Computed values

[PET-OMAD-S (machine-learned potential)] NbW2CN2 [P-6m2]: atomic volume = 10 Å^3/atom
[PBEsol+D3] Ga2TeSe [P3m1], +1.6% biaxial strain in the (0001) plane: atomic volume = 27 Å^3/atom
[revTPSS] PbSnSi [Cm]: theoretical electronic band gap = 0.0 eV
[PBEsol] HfAl2BaO6 [P4/mmm], at 20 GPa: average electron effective mass = 0.49 m₀
[rev-vdW-DF2] SnSi2 [Imm2], +2.25% shear, axes [010] and [001]: directionally averaged hole effective mass (harmonic mean) = 0.128 m₀, strain energy per atom = 2.148 meV/atom, shear stress σs = 1.212 GPa
[PBE+D3(BJ)] GaInS2 [R3m], at the lattice parameters of InGaSe2: frequency of the lowest Γ-point optical mode (negative values denote imaginary frequencies) = 52.11 cm^-1
[PBEsol] ScInAl2O6 [P-3m1]: static dielectric constant ε0 = 13
[Stillinger-Weber (force field)] Cd2ZnS2Se [I-4m2], -1% biaxial strain in the (001) plane (remark: without LO-TO splitting): top zone-centre optical mode = 439 cm^-1
[PBE0] SiSn [Imm2]: theoretical direct gap Eg,dir = 0.834 eV
[PBE+D3(BJ)] As4P3Cl3 [Pc], under biaxial strain of +2.25% in the (001) plane, other dimensions fixed: directionally averaged hole effective mass (harmonic mean) = 1.613 m₀
[HSE06@PBE] GaInAl2N4 [P4/mmm], at 4 GPa: theoretical direct gap Eg,dir = 3.705 eV
[PBE] Al3ScB2N6 [P3m1]: atomic volume = 10 Å^3/atom
[LDA] Hf4Zn3SnO12 [Im-3], +0.8% strain applied along the [110] axis: theoretical electronic band gap = 3.6 eV
[EAM (force field)] PtAgCu4 [Pm], +0.5% biaxial strain in the (001) plane: atomic volume = 13 Å^3/atom
[r2SCAN] BaSnHf2O6 [Pmm2]: unit-cell parameter a = 4.144 Å, cell parameter along the b axis = 8.285 Å, lattice parameter c = 4.165 Å, mass per unit volume = 8.233 g/cm³, mean distance to the closest neighbouring atom = 2.153 Å, minimum distance from O to its nearest neighbors = 1.997 Å
[PBE] Mn4HfCaSi4 [C2/m]: theoretical electronic band gap = 0.0 eV
[rigid-ion Morse (force field)] TiSnSr2O6 [Fm-3m]: energy per atom referenced to the P4/mmm structure = -8.39 meV/atom
[PET-OMat-S (machine-learned potential)] SnInMn6 [P-6m2] (remark: not the ground state): frequency of the lowest Γ-point optical mode (negative values denote imaginary frequencies) = 98.91 cm^-1
[LAK] orthorhombic MgGeN2 [Pna21], +1.5% biaxial strain in the (001) plane: theoretical electronic band gap = 3.5 eV; vs experiment: MgGeN2 (Pna21): band gap 4.28 eV (film, optical transmittance)
[PBE] SnPtCuIn [F-43m]: mass per unit volume = 10.68 g/cm³, mean distance to the closest neighbouring atom = 2.918 Å, unit-cell parameter a = 6.740 Å, average nearest-neighbor distance at the 8-coordinate In site = 2.918 Å
[PBEsol] CuAl2 [C2/m]: ΔEf = -0.1 eV per atom; vs experiment: CuAl2 (θ, I4/mcm): formation enthalpy -40.2 kJ/mol
[PBEsol] WZnO3 [R-3c], +0.5% strain applied along the [11-20] axis: ⟨ε⊥⟩ = -0.228 %
[PBE] GeSiO4 [P21], +3% strain applied along the [100] axis: average electron effective mass = 0.59 m₀
[PBEsol] AlSi2NbO8 [I-4m2]: directionally averaged hole effective mass (harmonic mean) = 1.855 m₀